Calculated properties

Task: estimate the PET-OMat-S (machine-learned potential) result for GeHfO$_8$Si$_2$ (P3m1) (remark: without LO-TO splitting).
Answer: highest zone-center phonon frequency 1183 cm-1

Q: What does PBE give for NbO$_6$Sr$_2$Zr (P4/mmm) (on the lattice of Sr2ZrVO6)?
A: The mean distance to the nearest neighbour is 2.160 Å and the mean distance from the Nb site to its 6 nearest neighbours is 1.989 Å.

Task: estimate the PBEsol result for F$_6$LiNa$_5$ (C2/m) (-1% uniaxial strain along [100]).
Answer: mean electron effective mass 0.58 m_e

Q: What does MACE-MPA-0 (machine-learned potential) give for InAlP2 (P-4m2)?
A: The lowest optical phonon at the zone centre (negative if imaginary) is 110.1 cm⁻¹.

Task: estimate the PBEsol result for Si$_2$Sn (Imma).
Answer: bulk modulus 71 GPa

Task: estimate the PBEsol result for NbO$_{12}$Ti$_5$ (C2/m) (-2.4% biaxial strain in the (001) plane).
Answer: energy relative to the unstrained cell 16.65 meV/atom and mean in-plane stress, positive in tension -10.50 GPa

Task: estimate the PBE+D3(BJ) result for ordered Mg$_{0.5}$Zn$_{0.5}$Cl$_2$ (C2/m) (+3.6% biaxial strain in the (100) plane).
Answer: lattice constant a 11.60 Å, lattice constant b 3.713 Å, lattice constant c 6.422 Å, density 2.828 g/cm³, mean distance to the nearest neighbour 2.511 Å and shortest distance from Mg to its first shell of neighbours 2.530 Å

Task: estimate the PBE+D3 result for Sn3SiC4 (P-43m) (-1.6% biaxial strain in the (001) plane).
Answer: volume 14.4 Å³/atom

Task: estimate the LAK result for NbO$_6$Pb$_2$Zr (P4/mmm).
Answer: theoretical band gap 0.00 eV

Q: What does r2SCAN+SOC give for a sheet of PbF4?
A: The lowest optical phonon at the zone centre (negative if imaginary) is 88.18 cm⁻¹.

Q: What does PBE give for ordered SrHf$_{0.5}$Ti$_{0.5}$O$_3$ (P4/mmm) (at 10 GPa)?
A: The volume is 12.6 Å³/atom.

Task: estimate the PBE result for fcc CrH$_2$ (remark: not the ground state).
Answer: net magnetic moment 0.29 μB/atom

Task: estimate the LDA result for NiAs-type CrTe (spins ferromagnetic).
Answer: density of states within about 0.4 eV of the Fermi level 0.659 states/eV per atom, spin polarisation near the Fermi level 42.16 % and largest spin moment on one atom 3.272 μB
As measured, CrTe (NiAs type, P63/mmc) has an ordered moment of 2.45 μB (for Cr).

Task: estimate the PBE+D3(BJ) result for AgCl$_4$Sb (C2/m) (+3% biaxial strain in the (100) plane) (remark: doubtful).
Answer: hole mass (harmonic mean over directions) 2.259 m_e

Q: What does PBE give for rutile GeO2 (P42/mnm) (-3% biaxial strain in the (001) plane)?
A: The lattice constant a is 4.352 Å, the lattice constant c is 2.968 Å, the density is 6.183 g/cm³, the mean distance to the nearest neighbour is 1.878 Å, the shortest distance from Ge to its first shell of neighbours is 1.878 Å and the longest distance from Ge to its first shell of neighbours is 1.908 Å.
Measurements on unstrained GeO2 (P42/mnm) find a = 4.396 Å (298 K, X-ray powder diffraction). Measurements on unstrained GeO2 (tetragonal, P42/mnm) find a density of 6.239 g/cm³ (298 K).

Q: What does HSE06@PBE give for O$_6$Pb$_2$SnZr (P4/mmm)?
A: The theoretical smallest direct gap is 3.574 eV.

Task: estimate the PBE result for hcp Ag (P6$_3$/mmc) (started as hcp) (remark: doubtful: it includes the strain energy of another functional's geometry).
Answer: energy relative to the P63/mmc structure 0.79 meV/atom

Q: What does PBE+U give for CaMn$_2$O$_9$Ti$_2$ (Pmmn)?
A: The lattice constant a is 3.798 Å, the lattice constant b is 14.31 Å and the lattice constant c is 6.431 Å.

Task: estimate the CHGNet 0.3.0 (machine-learned potential) result for spinel MgO$_4$Rh$_2$.
Answer: longitudinal speed of sound in a polycrystal 5.394 km/s, transverse speed of sound in a polycrystal 2.197 km/s and elastic Debye temperature 327.1 K

Task: estimate the HSE06 result for GaIn$_2$Sb$_3$ (Imm2) (+2.4% uniaxial strain along [100]).
Answer: theoretical smallest direct gap 0.356 eV

Q: What does PBE give for Ba2LaNbSe6 (C2/m)?
A: The formation energy is -1.50 eV/atom.

Q: What does SevenNet-l3i5 (machine-learned potential) give for Cu$_3$Ru$_5$ (Im$\bar{3}$m) (remark: without LO-TO splitting)?
A: The highest zone-center phonon frequency is 232 cm-1.

Task: estimate the PBEsol result for Cl$_6$NbRb$_2$ (Fm$\bar{3}$m).
Answer: lowest optical phonon at the zone centre (negative if imaginary) 39.12 cm⁻¹

Q: What does rev-vdW-DF2 give for Ag$_2$IPbSb (P3m1)?
A: The bulk modulus is 34 GPa.